Calculated properties

| formula | space group | system | measured | theory | remark | result |
|---|---|---|---|---|---|---|
| orthorhombic VSnS₄ | Cmmm | - | - | LDA | - | electronic density of states near the Fermi level (within about 0.2 eV) 0.488 states/eV per atom; DOS spin polarization near E_F 53.97 %; maximum atom-resolved spin moment 0.877 μB |
| SiO2 | P6222 | - | SiO2 (amorphous, fused silica): band gap = 9.0 eV (298 K) | HSE06@PBE | - | calculated E_gap 7.5 eV |
| tetragonal Ni₃Cu₄ | I4/mmm | - | - | EAM (force field) | - | arithmetic mean of the Voigt and Reuss shear moduli 61.51 GPa; Young's modulus (Voigt–Reuss–Hill average) 163.0 GPa; elastic constant C11 259.8 GPa; elastic constant C12 72.87 GPa; elastic constant C13 133.8 GPa; elastic constant C33 197.4 GPa |
| trigonal NbPtSe₂Te₂ | P3m1 | - | - | rev-vdW-DF2 | - | electronic density of states near the Fermi level (within about 0.2 eV) 0.544 states/eV per atom |
| tetragonal VNb₂GeSi₅ | I4mm | - | - | WC | - | calculated E_gap 0.0 eV |
| tetragonal BaPbSr₂Hf₄O₁₂ | I4/mmm | external pressure of 10 GPa | - | PBE0@PBE | - | calculated direct gap E_g,dir 6.085 eV |
| Mo | - | - | volume = 15.58 Å³/atom (diffraction) | LDA | - | average volume per atom 15 Å^3/atom |
| Sc8InGaAl2N12 | P-1 | -1.5% biaxial strain in the (001) plane | - | r2SCAN | - | average volume per atom 11 Å^3/atom |
| AuBr | - | sheet | - | HSE06 | - | calculated direct gap E_g,dir 1.476 eV |
| monoclinic Na₆SnWO₈ | P2 | - | - | optB88-vdW | doubtful | electron effective mass m* 1.10 m_0 |
| CdMnO2 | R-3m | +2.4% biaxial strain in the (0001) plane, other dimensions held | - | PBEsol | - | average v_F 2.378 10⁵ m/s; maximum atom-resolved spin moment 4.357 μB |
| LiSbBr4 | - | sheet | - | PBEsol | - | calculated direct gap E_g,dir 2.197 eV |
| cubic PtCu | Pm3̄m | external pressure of 12 GPa | - | WC | - | average volume per atom 13 Å^3/atom |
| orthorhombic W₈SiCN₆ | Fmm2 | -2% strain applied along the [100] axis | - | PBEsol | - | longest C bond length in the first coordination shell 2.396 Å; mean transverse strain ε_trans 0.671 % |
| H2CoO2 | P-3m1 | -1% biaxial strain in the (0001) plane | - | rev-vdW-DF2 | - | average volume per atom 8 Å^3/atom |
| GaScO3 | R-3c | - | - | PBEsol | - | hole conductivity effective mass (directional harmonic mean) 0.898 m_0; arithmetic mean of the Voigt and Reuss shear moduli 70.56 GPa; Young's modulus (Voigt–Reuss–Hill average) 184.0 GPa; elastic constant C11 310.3 GPa; elastic constant C12 158.3 GPa |
| monoclinic ScAl₃O₆ | Cm | at the lattice parameters of ScGa₃O₆ | - | r2SCAN | doubtful | electron effective mass m* 0.59 m_0 |
| Na4RuPtSb4 | C2/m | - | - | r2SCAN | - | heat of formation -0.3 eV per atom |
| trigonal SnNbSe₂Te₂ | P3m1 | - | - | PBE+D3(BJ) | - | volumetric mass density 6.776 g cm⁻³; ⟨d_NN⟩ 2.770 Å; unit cell dimension a 3.587 Å; lattice parameter c 13.74 Å; average distance from the Sn site to its 6 nearest neighbors 2.963 Å |
| orthorhombic SnO | Cmc2₁ | external pressure of 6 GPa | SnO (P4/nmm) at ambient pressure: band gap = 0.7 eV | PBE+D3(BJ) | - | calculated E_gap 0.8 eV |
| hexagonal In₂GaAlO₆ | P6̄m2 | - | - | PBEsol | - | arithmetic mean of the Voigt and Reuss shear moduli 83.27 GPa; Young's modulus (Voigt–Reuss–Hill average) 218.2 GPa; elastic constant C11 289.3 GPa; elastic constant C12 152.4 GPa; elastic constant C13 135.9 GPa |
| Hf2TiC3 | P-3m1 | - | - | PET-MAD-S 1.6 (machine-learned potential) | - | min. optical phonon freq. at Γ (imag. as negative) 107.6 cm⁻¹ |
| monoclinic Ga₂AlBN₄ | Pm | - | - | SCAN | doubtful: it includes the strain energy of another functional's geometry | heat of formation -0.8 eV per atom |
| rhombohedral InGa₂AlS₆ | R3 | - | - | MACE-MPA-0 (machine-learned potential) | without LO-TO splitting | highest-frequency Γ mode without LO–TO splitting 341 cm⁻¹ |